* PdPtGe (P63mc, No. 186): HSE06 calculated band gap 0.0 eV
* AlBAs2 (P-4m2, No. 115), under biaxial strain of +0.5% in the (001) plane: AM05 atomic volume 18 Å³ per atom
* Y4AsBiSb2 (Cmmm), -3.6% biaxial strain in the (001) plane: optB88-vdW mean density of states in a window of roughly ±0.2 eV centred on EF 0.155 states/eV per atom, strain energy 32.27 meV/atom, avg. in-plane stress (+ = tension) -5.184 GPa
* BaCe2Se3 (P-3m1, No. 164): optB86b-vdW mean density of states in a window of roughly ±0.2 eV centred on EF 2.861 states/eV per atom, spin polarization near EF 77.89 %, largest on-site spin moment 0.924 μ_B
* TiAgAl2 (Fm-3m): PBEsol+SOC calculated band gap 0.0 eV
* orthorhombic gadolinium scandium oxide, -3% strain applied along the [001] axis: HISS total magnetic moment per atom 1.4 μ_B/atom
* Cs2OsO2Br4 (C2/m, No. 12): r2SCAN enthalpy of formation -1.4 eV/atom
* cubic perovskite CsHgF3 (Pm-3m, No. 221), under biaxial strain of -1.2% in the (111) plane: LDA average electron effective mass 0.32 mₑ
* AgZnAlSe3 (Cm, No. 8): r2SCAN atomic volume 24 Å³ per atom
* NbRh (Cmmm): PET-MAD-S 1.6 (machine-learned potential) atomic volume 16 Å³ per atom [measured: NbRh (P4/mmm): volume 15.38 Å³/atom (diffraction)]
* ZrSn3S6Te2 (P3m1): optPBE-vdW atomic volume 26 Å³ per atom
* Ag6As2O6SeS (R3): PBEsol calculated band gap 0.5 eV